First-principles data

compound & symmetry & case & theory & remark & mean atomic volume [Å^3/atom] & experimental value \\
\hline
Cd$_{2}$PCl & P3m1, #156 & - & PET-MAD-S 1.6 (machine-learned potential) & - & 27.8 & - \\
ordered Hf$_{0.5}$Zr$_{0.5}$SnS$_{3}$Se & P3m1, #156 & (2+2) SL & PBE+D3(BJ) & - & 23.0 & - \\
Ta$_{4}$CN$_{2}$ & I$\bar{4}$m2, #119 & - & PET-OMat-S (machine-learned potential) & - & 12.1 & - \\
ordered GaAs$_{0.5}$P$_{0.5}$ & P$\bar{4}$m2, #115 & (4+4) SL & DFT-r2SCAN & - & 21.5 & - \\
anti-ThCr2Si2-type La$_{2}$BiO$_{2}$ & - & - & MACE-MPA-0 (machine-learned potential) & - & 23.6 & - \\
NaAgAu2O2 & Cmme & 2 + 2 superlattice & SevenNet-l3i5 (machine-learned potential) & doubtful: it relaxed to a cell whose proportions differ from the given one's by over 8% & 19.0 & - \\
TaAgS2 & P63mc & - & MACE-MPA-0 (machine-learned potential) & - & 19.2 & - \\
Pd$_{4}$BiAs$_{2}$PBr$_{4}$ & P1, #1 & (1+1) SL & DFT-PBE & - & 24.1 & - \\
AgNi$_{2}$In & P4/mmm, #123 & - & DFT-r2SCAN & - & 14.3 & - \\
Hf$_{2}$TiSnC$_{2}$O$_{2}$ & Pm, #6 & (1+1) SL & DFT-r2SCAN & - & 15.0 & - \\
ordered Ba$_{0.5}$Sr$_{0.5}$Hf$_{0.5}$Zr$_{0.5}$O$_{3}$ & F$\bar{4}$3m, #216 & (1+1) SL & DFT-PBEsol & - & 14.2 & - \\
W$_{3}$Re & P2/m, #10 & - & PW91 & - & 15.9 & - \\
diamond-cubic germanium & Fd$\bar{3}$m, #227 & - & DFT-PBEsol & - & 23.0 & volume = 22.64 Å³/atom (298 K, diffraction) \\
ordered Ga$_{0.5}$Al$_{0.5}$Sb & P$\bar{4}$m2, #115 & - & DFT-PBE & - & 30.1 & - \\
GaAlNAs & P3m1, #156 & - & DFT-PBEsol & - & 16.4 & - \\
SnPbS$_{2}$ & P2$_{1}$/m, #11 & (4+4) SL & rev-vdW-DF2 & - & 25.6 & - \\